Calculated properties

compound & symmetry & method & energy of formation [eV/atom] & expt. \\
\hline
TaAlB & Cmcm & DFT-r2SCAN & -0.55 & - \\
rock-salt STh & - & DFT-r2SCAN & -2.04 & formation enthalpy -418.7 kJ/mol (face-centred cubic) \\
half-Heusler PdSbY & F4̄3m, #216 & r2SCAN+rVV10 & -1.24 & - \\
LaMgCu2 & P63/mmc & DFT-r2SCAN & -0.15 & - \\
InKTe₂ & I4/mcm, #140 & r2SCAN+rVV10 & -0.88 & - \\
D03-ordered AlFe₃ & - & OFR2 & -0.17 & formation enthalpy -78 kJ/mol, or -0.202 eV/atom (assessed experimental data) \\
Ag₂Nb & P6/mmm, #191 & DFT-r2SCAN & 0.25 & - \\
O₂₄Ti₁₅V & P1, #1 & r2SCANh & -3.19 & - \\
LiO₆SbTe & R3, #146 & DFT-r2SCAN & -1.43 & - \\
FeIr10B3 & Fm-3m & DFT-r2SCAN & -0.02 & - \\
RhSbTe & P213 & r2SCAN+D4 & -0.57 & - \\
Ti2NiB2 & P4/mbm & DFT-r2SCAN & -0.78 & - \\
Ga₄O₉V₂ & P3̄c1, #165 & r2SCAN+U & -2.26 & - \\
Zr5Sn3 & P63/mcm & DFT-PBEsol & -0.63 & formation enthalpy -569.6 kJ/mol, or -0.7379 eV/atom (direct synthesis calorimetry) \\
Sc4Ir3 & R-3 & DFT-r2SCAN & -0.96 & - \\
O₂Ti₅ & C2/c, #15 & DFT-r2SCAN & -1.71 & - \\
colquiriite-type CaCrF₆Li & - & r2SCAN+U & -3.51 & - \\
AlAsGaP & Cc, #9 & DFT-r2SCAN & -0.58 & - \\
barite-type CaSO4 & Pnma & DFT-r2SCAN & -2.35 & CaSO4 (Cmcm): formation enthalpy -1434.1 kJ/mol (298 K, insoluble form) \\
O₃SeSr & P2₁/m, #11 & DFT-r2SCAN & -2.05 & O3SeSr (phase not stated): formation enthalpy -250.4 kcal/mol (298 K) \\
HO₃Sb & P2₁/c, #14 & DFT-r2SCAN & -1.29 & - \\
Co₅MgTi₄ & P4/mmm, #123 & DFT-r2SCAN & -0.32 & - \\
AcSb & Fm3̄m, #225 & DFT-r2SCAN & -1.52 & - \\
HfSnF6 & Fm-3m & DFT-r2SCAN & -3.38 & - \\
Ca₄FO₁₂P₃Sr & P2₁/m, #11 & DFT-r2SCAN & -3.26 & - \\
Cu₂SiTe₃ & Cc, #9 & r2SCAN+rVV10 & -0.09 & - \\
B₆V₅ & Cmmm, #65 & DFT-r2SCAN & -0.89 & - \\
Cr₁₁K₃S₁₈ & C2/m, #12 & DFT-r2SCAN & -1.17 & - \\
spinel MnO₄Rh₂ & - & r2SCAN+U & -1.33 & - \\
B₃FeRh₆ & Cmc2₁, #36 & DFT-r2SCAN & -0.27 & - \\
Ag₂GeMnS₄ & I4̄, #82 & DFT-HSE06 & -0.56 & - \\
B₂CoTa & Pnma, #62 & DFT-r2SCAN & -0.61 & - \\